Simulation summary

crystal, symmetry, system, expt., method, remark, result
B2 MgTl, Pm-3m, "+1.5% biaxial strain in the (001) plane, other dimensions held", -, PET-MAD-S 1.6 (machine-learned potential), without LO-TO splitting, top zone-centre optical mode 138 cm^-1
Mg2CdZnO4, "P4mm, #99", "+1.6% strain along the [110] axis, no transverse cell relaxation", -, DFT-PBEsol, -, computed E_g^dir 1.998 eV
RuAl, "Pm-3m, #221", at the lattice parameters of NiAl, "unstrained RuAl (Pm-3m): shear modulus = 106 GPa (polycrystal, experimental column of Table 8), Young's modulus = 267 GPa", DFT (LDA), -, density of states N(E) averaged over approximately E_F ± 0.2 eV 0.629 states/eV per atom; isotropic shear modulus μ (Hill approximation) 175.6 GPa; VRH-averaged elastic modulus E 457.8 GPa; elastic tensor component C11 573.1 GPa; elastic tensor component C12 297.3 GPa; elastic tensor component C44 206.3 GPa
RhCo3, R-3m, -, -, PET-OMat-S (machine-learned potential), without LO-TO splitting, top zone-centre optical mode 253 cm^-1
BaSr3Pb4, "Cm, #8", "biaxial ε_∥ = +0.5%, (001) plane", -, DFT-PBE, -, density of states N(E) averaged over approximately E_F ± 0.2 eV 0.459 states/eV per atom; strain energy E_s 0.313 meV atom⁻¹; avg. in-plane stress (+ = tension) 0.301 GPa
2H-WTe2, -, -, "WTe2 (1T'): band gap = 0.06 eV (monolayer, film, epitaxial, approximate, spin-orbit gap, STS and ARPES)", hybrid DFT (HSE06), -, computed energy band gap 1.2 eV
HfTi4N5, "I4/m, #87", -, -, LAK, -, heat of formation -1.8 eV atom⁻¹
ZrW5N6, "P-31m, #162", uniaxial [1-100] strain of +0.5%, -, DFT-PBE, -, computed energy band gap 0.0 eV
Co2NiSi6, "P-3m1, #164", "biaxial ε_∥ = -1.2%, (0001) plane", -, SevenNet-0 (machine-learned potential), -, strain energy E_s 1.461 meV atom⁻¹; avg. in-plane stress (+ = tension) -1.464 GPa
YFe7Co3, "R-3c, #167", -, -, DFT-PBE, -, largest on-site spin moment 2.640 μB
rocksalt PbTe, "Fm-3m, #225", "biaxial ε_∥ = -1%, (001) plane", "unstrained PbTe (Fm-3m): electronic permittivity = 33 (approximate value), refractive index = 5.48 (at 18520 nm)", DFT-PBEsol, doubtful, ε_∞ (isotropic average) 31.50; long-wavelength refractive index n_∞ averaged over polarisation directions 5.612
LaGdCuO4, "I4mm, #107", "biaxial ε_∥ = +1.5%, (001) plane", -, MACE-MPA-0 (machine-learned potential), -, average volume per atom 14 Å^3/atom
Ca2ZrPbO6, P4/mmm, -, -, MACE-MPA-0 (machine-learned potential), -, heat of formation -2.4 eV atom⁻¹
LaTi2TaO8, "I-4m2, #119", -, -, DFT-PBEsol, -, orientationally averaged effective hole mass (harmonic average) 1.253 m_0
PbHgSe2, -, "sheet, ε_biax = -0.75% in plane", -, PET-MAD-S 1.6 (machine-learned potential), without LO-TO splitting, top zone-centre optical mode 178 cm^-1
Mg3Sb2, P-3m1, -, -, DFT (r2SCAN), -, lowest optical phonon frequency at Γ (imaginary shown as negative) 76.76 cm^-1
eta-AuSn4, "Ccce, #68", -, -, vdW-DF, doubtful, density of states N(E) averaged over approximately E_F ± 0.2 eV 0.515 states/eV per atom
Li4AgCuBi2, R3m, -, -, DFT-PBE, -, crystal density 6.827 g cm⁻³; mean nearest-neighbor separation 2.845 Å; a-axis lattice constant 4.735 Å; c 23.19 Å; average of the 14 shortest interatomic distances from the Bi site 3.094 Å
CuIn4GaS8, "F-43m, #216", "biaxial ε_∥ = -1%, (111) plane", -, DFT (LDA), -, density of states N(E) averaged over approximately E_F ± 0.4 eV 0.063 states/eV per atom; strain energy E_s 2.018 meV atom⁻¹; avg. in-plane stress (+ = tension) -1.604 GPa
Ta2Si, "I4/mcm, #140", "biaxial ε_∥ = +1%, (100) plane", -, DFT (LDA), -, lowest optical phonon frequency at Γ (imaginary shown as negative) 103.6 cm^-1
CdZn4S5, "R3m, #160", -, -, Stillinger-Weber (force field), -, isotropic shear modulus μ (Hill approximation) 29.28 GPa; VRH-averaged elastic modulus E 78.24 GPa; ν_H 0.336; polycrystalline longitudinal sound velocity 5.262 km s⁻¹; polycrystalline transverse sound velocity 2.616 km s⁻¹; Debye temperature from elastic constants 318.1 K
HfZrMo2N4, C2, -, -, DFT-PBEsol, -, density of states N(E) averaged over approximately E_F ± 0.4 eV 0.374 states/eV per atom; energy relative to the Pmm2 ordering with 46% unlike pairs -121.0 meV atom⁻¹
TaNbO5, Pmm2, -, -, HSE06@PBE, -, computed energy band gap 3.9 eV
Ge2Si4C, "Cm, #8", "-3% biaxial strain in (010), no Poisson relaxation", -, DFT (LDA), doubtful, strain energy E_s 28.00 meV atom⁻¹